{"formula": "Ag2CuSiO4", "sg": "I-4", "xc": "DFT-LDA", "remark": "doubtful: it includes the strain energy of another functional's geometry", "heat of formation [eV/atom]": -1.3}
{"formula": "HfZrCdC", "sg": "Amm2", "case": "+2.25% shear strain between [100] and [010]", "xc": "r2SCAN meta-GGA", "density of states N(E) averaged over approximately E_F ± 0.2 eV [states/eV per atom]": 0.335, "strain energy E_s [meV atom⁻¹]": 2.688, "shearing stress [GPa]": 2.206}
{"formula": "CoPd2", "sg": "Cmcm", "xc": "DFT-LDA", "density of states N(E) averaged over approximately E_F ± 0.2 eV [states/eV per atom]": 1.162, "spin polarization near the Fermi level [%]": -67.38, "largest local spin magnetic moment μ_spin [μB]": 1.923}
{"formula": "VTa3B4", "sg": "Pmm2", "xc": "r2SCAN meta-GGA", "density of states N(E) averaged over approximately E_F ± 0.2 eV [states/eV per atom]": 0.228}
{"formula": "ordered Hf0.25Zr0.25Ti1.5Mn", "sg": "I4/mmm", "case": "pressurized to 10 GPa", "xc": "HSE06 hybrid DFT", "average volume per atom [Å³ per atom]": 14}
{"formula": "TiZr3SSe7", "sg": "P3m1", "case": "+3.6% biaxial strain in the (0001) plane", "xc": "HSE06+D3", "average volume per atom [Å³ per atom]": 26}
{"formula": "C6H6Cl6FeO9Ru2", "sg": "P-1", "expt.": "volume = 16.04 Å³/atom (120 K, diffraction)", "xc": "rVV10", "average volume per atom [Å³ per atom]": 16}
{"formula": "AgC4P3", "sg": "Ima2", "xc": "B1WC", "computed E_g [eV]": 0.6}
{"formula": "YAlCl6", "sg": "C2", "case": "(001) plane strained biaxially by +1%", "xc": "HSE06+D3", "computed E_g [eV]": 5.9}
{"formula": "Cd3SnO", "sg": "Pm-3m", "xc": "r2SCAN meta-GGA", "heat of formation [eV/atom]": -0.2}
{"formula": "Co2Rh2NiAg", "sg": "Amm2", "xc": "SevenNet-0 (machine-learned potential)", "frequency of the lowest Γ-point optical mode (negative values denote imaginary frequencies) [cm^-1]": 94.20}
{"formula": "ordered LaPd2Ga0.5Al1.5", "sg": "P-4m2", "case": "uniaxial ε_[001] = -3.6%, ε_⊥ = 0", "xc": "MS-PBEl", "density of states N(E) averaged over approximately E_F ± 0.2 eV [states/eV per atom]": 0.590, "longitudinal stress in uniaxial tension (+) or compression (−) [GPa]": -5.328}
{"formula": "CdHg3S2Te2", "sg": "R3m", "xc": "GGA-PBEsol", "frequency of the lowest Γ-point optical mode (negative values denote imaginary frequencies) [cm^-1]": 17.92}
{"formula": "Pb2Sn2Se3Te", "sg": "P4mm", "xc": "r2SCAN meta-GGA", "average volume per atom [Å³ per atom]": 30}
{"formula": "In2Ga2N3As", "sg": "Pm", "xc": "r2SCAN meta-GGA", "theoretical density [g/cm^3]": 5.617, "average nearest-neighbor distance [angstrom]": 2.031, "unit cell dimension b [angstrom]": 3.425, "β (conventional cell) [deg]": 109.2, "mean distance between the nitrogen site and the 4 closest atoms [angstrom]": 2.154}
{"formula": "ordered Sr3Si0.5Ge0.5O", "sg": "P4/mmm", "xc": "GGA-PBEsol", "B_0 [GPa]": 52}
{"formula": "CuAsTe3", "sg": "Cmc21", "xc": "MACE-MPA-0 (machine-learned potential)", "heat of formation [eV/atom]": 0.0}
{"formula": "SiCl3", "sg": "R-3", "case": "+2.25% [1-100]/[11-20] shear strain", "xc": "TASK", "computed E_g [eV]": 6.5}
{"formula": "HgScAlSe2Te2", "sg": "C2", "xc": "GW (G₀W₀@r2SCAN)", "computed minimum direct band gap [eV]": 2.234}
{"formula": "ScRuZn5", "sg": "P4/mmm", "xc": "PET-OMat-S (machine-learned potential)", "remark": "without LO-TO splitting", "maximum zone-center phonon frequency (no LO-TO splitting) [cm^-1]": 247}
{"formula": "OCl2", "sg": "I41/amd", "case": "pressurized to 0.5 GPa", "xc": "r2SCAN+D3(BJ)", "remark": "doubtful", "reciprocal of the direction-averaged inverse hole effective mass [m0]": 2.040}
{"formula": "Ba2FeZnN", "sg": "P4/mmm", "xc": "r2SCAN+rVV10", "remark": "not the ground state; doubtful", "density of states N(E) averaged over approximately E_F ± 0.2 eV [states/eV per atom]": 0.665}
{"formula": "carbon dioxide", "sg": "Pbcn", "case": "pressurized to 1 GPa", "xc": "HISS", "m_e* [m0]": 0.72}
{"formula": "In5Sn2", "sg": "C2/m", "case": "+1.5% uniaxial strain along [100], other dimensions held", "xc": "MACE-MPA-0 (machine-learned potential)", "remark": "doubtful: it relaxed to a cell whose proportions differ from the given one's by over 8%", "strain energy E_s [meV atom⁻¹]": 0.776, "longitudinal stress in uniaxial tension (+) or compression (−) [GPa]": 0.581}